Computed values

Tl₂S (#164)
functional: HSE06+D3
energy of formation: -0.33 eV/atom
measured: Tl2S (R-3): formation enthalpy -22.7 kcal/mol (298 K)

CuFeO(PO₄) (#62)
functional: r²SCAN+U
energy of formation: -1.87 eV/atom

SmMn₂O₅ (#55)
functional: r²SCAN+U
energy of formation: -2.66 eV/atom

AgIn₃Te₅ (#146)
functional: r²SCAN+rVV10
energy of formation: -0.35 eV/atom

zinc-blende MgSe
functional: DFT (r2SCAN)
energy of formation: -1.47 eV/atom
measured: MgSe (phase not stated): formation enthalpy -65.2 kcal/mol (298 K)

Ba₆Zn₂Ga (#69)
functional: optB86b-vdW
energy of formation: -0.23 eV/atom

CdI (#160)
functional: r²SCAN+rVV10
energy of formation: -0.48 eV/atom

CaC₇ (#65)
functional: DFT (r2SCAN)
energy of formation: -0.05 eV/atom

double perovskite Ca₂AlNbO₆
functional: hybrid DFT (HSE06)
energy of formation: -3.10 eV/atom

CsGeCl₃ (#14)
functional: r²SCAN+rVV10
energy of formation: -1.59 eV/atom

TaRh₂GaGe₄ (#118)
functional: DFT (PBEsol)
energy of formation: -0.35 eV/atom

BaCu₂SnTe₄ (#40)
functional: r²SCAN+rVV10
energy of formation: -0.63 eV/atom

MgZr₂Te₃ (#160)
functional: DFT (r2SCAN)
energy of formation: -0.94 eV/atom

antiperovskite Sc₃InN
functional: DFT (r2SCAN)
energy of formation: -1.26 eV/atom

ScTa₃S₆ (#182)
functional: hybrid DFT (HSE06)
energy of formation: -1.55 eV/atom

MgCu₂Ge (#63)
functional: DFT (r2SCAN)
energy of formation: -0.13 eV/atom

LaSn3 (R-3m)
functional: DFT (LDA)
energy of formation: -0.60 eV/atom
measured: LaSn3 (Pm-3m): formation enthalpy -242.8 kJ/mol (powder, direct calorimetry)

GeSiS₄ (#82)
functional: hybrid DFT (HSE06)
energy of formation: -0.55 eV/atom

KNa₃Li₄(O₂)₄ (#164)
functional: DFT (r2SCAN)
energy of formation: -1.37 eV/atom

Mg3GeSbN5 (P21)
functional: r²SCAN+rVV10
energy of formation: -0.64 eV/atom

Mg₃VS₄ (#221)
functional: HSE06+D3
energy of formation: -1.67 eV/atom

Ru₃V₂O₁₀ (#136)
functional: DFT (r2SCAN)
energy of formation: -1.77 eV/atom

ScVB₃ (#63)
functional: DFT (r2SCAN)
energy of formation: -0.54 eV/atom

Cu₃GeTa₂NbO₁₁ (#15)
functional: DFT (r2SCAN)
energy of formation: -2.16 eV/atom

K2Hf3O6(O2) (Cmcm)
functional: hybrid DFT (HSE06)
energy of formation: -2.83 eV/atom

Mg₂IrTcO₆ (#146)
functional: DFT (r2SCAN)
energy of formation: -1.90 eV/atom

RbLi₂ErCl₆ (#149)
functional: r²SCAN+rVV10
energy of formation: -2.40 eV/atom

LiHg₂InTe₄ (#82)
functional: DFT (r2SCAN)
energy of formation: -0.49 eV/atom

MgBe₃ (#221)
functional: DFT (PBEsol)
energy of formation: 0.45 eV/atom

KAlTe₂ (#140)
functional: r²SCAN+rVV10
energy of formation: -0.95 eV/atom

LuGeSe₃ (#162)
functional: r²SCAN+rVV10
energy of formation: -1.17 eV/atom

Ni3In2Ga (P6/mmm)
functional: DFT (r2SCAN)
energy of formation: -0.24 eV/atom